crystal & symmetry & system & experiment & functional & remark & result \\
\hline
ordered V5In0.5Ga0.5 & C2/m & -1% biaxial strain in the (100) plane & - & PET-OMAD-S (machine-learned potential) & - & mean atomic volume 13.5 A^3/atom \\
MgFeF6 & R-3 & +2.4% biaxial strain in the (0001) plane, other dimensions held & - & r2SCAN meta-GGA & without LO-TO splitting & ω_max(Γ) 617 cm^-1 \\
TiRhAs & F-43m & - & - & GGA-PBEsol & - & incompressibility 173 GPa \\
TaVPt6 & Cmmm & +0.8% biaxial strain in the (001) plane & - & r2SCAN meta-GGA & without LO-TO splitting & ω_max(Γ) 190 cm^-1 \\
Ca2PtAuP2 & P-6m2 & +4.5% biaxial strain in the (001) plane, other dimensions held & - & SevenNet-0 (machine-learned potential) & - & lowest Γ-point phonon frequency excluding acoustic modes (imaginary reported as negative) 18.83 cm^-1 \\
Ti2Si3C5 & I-4m2 & - & - & r2SCAN meta-GGA & - & formation energy per atom -0.28 eV atom⁻¹ \\
omega-phase columbium & - & -1.5% uniaxial strain along [1-100] & - & GFN1-xTB (tight binding) & - & E_strained − E_unstrained -0.306 meV/atom; σ_uniaxial (tensile > 0) 0.229 GPa \\
ilmenite-type lithium metaniobate & R-3 & - & volume = 11.26 Å³/atom (diffraction) & optB86b-vdW & - & mean atomic volume 11.1 A^3/atom \\
Pb5Sb2OTe & P4/mmm & - & - & SevenNet-0 (machine-learned potential) & without LO-TO splitting & ω_max(Γ) 125 cm^-1 \\
ordered MgSe0.5Te0.5 & R-3m & - & - & PET-OMat-S (machine-learned potential) & - & Voigt–Reuss–Hill shear modulus 35.03 GPa; E_VRH 86.01 GPa; stiffness matrix element C11 99.83 GPa; stiffness matrix element C12 29.59 GPa; stiffness matrix element C13 29.08 GPa; stiffness matrix element C33 98.26 GPa \\
awaruite (Ni3Fe) & - & +1.2% biaxial strain in the (001) plane & unstrained Ni3Fe (Pm-3m): volume = 11.14 Å³/atom (diffraction) & MACE-MPA-0 (machine-learned potential) & - & mean atomic volume 11.3 A^3/atom \\
ordered Tl2PtSTe0.5Se0.5 & Cm & - & - & r2SCAN meta-GGA & - & D(E) averaged from about 0.2 eV below to about 0.2 eV above E_F 0.064 states/eV per atom \\